Ni2BaP2 [I4/mmm] / DFT (PBEsol) / mean atomic volume 18 Å³/atom
HgK2GeSe4 [I-42m] / AM05 / mean atomic volume 28 Å³/atom
Ir2LaMgGe2 [P-3m1] / DFT (PBEsol) / mean atomic volume 18 Å³/atom
Ga2Zn2Y [I4/mmm], under 1.5 GPa / r2SCAN+SOC / mean atomic volume 18 Å³/atom
In3Ga3Sb2P4 [Cm] / DFT (r2SCAN) / mean atomic volume 26 Å³/atom
Rb2S [P4_2/mnm] / DFT (r2SCAN) / mean atomic volume 48 Å³/atom [measured: Rb2S (Fm-3m): volume 37.31 Å³/atom (diffraction)]
orthorhombic PbBr2 / PET-OMAD-S (machine-learned potential) / mean atomic volume 30 Å³/atom [measured: volume 30.32 Å³/atom (diffraction)]
Al3Cu2Ir [P-3m1] / DFT (r2SCAN) / mean atomic volume 13 Å³/atom
AlPt2Ni2 [C2/m] / DFT (PBEsol) / mean atomic volume 13 Å³/atom
SnSi2 [P3m1], +3.6% isotropic strain within the (0001) plane / N12 / mean atomic volume 25 Å³/atom
L11 PdPt / DFT (r2SCAN) / mean atomic volume 15 Å³/atom
InSc2Mg [P4/mmm] / DFT (LDA) / mean atomic volume 21 Å³/atom
ZnNiRuY2 [Imm2], +2% isotropic strain within the (001) plane / DFT (r2SCAN) / mean atomic volume 19 Å³/atom
Be2SrP2 [P-3m1] / DFT (r2SCAN) / mean atomic volume 17 Å³/atom
B3 ZnO, -1.6% isotropic strain within the (110) plane / DFT (r2SCAN) / mean atomic volume 12 Å³/atom [measured: unstrained ZnO (P63mc): volume 11.80 Å³/atom (diffraction)]
Co3ZrSi2 [P6/mmm] / hybrid DFT (HSE06) / mean atomic volume 12 Å³/atom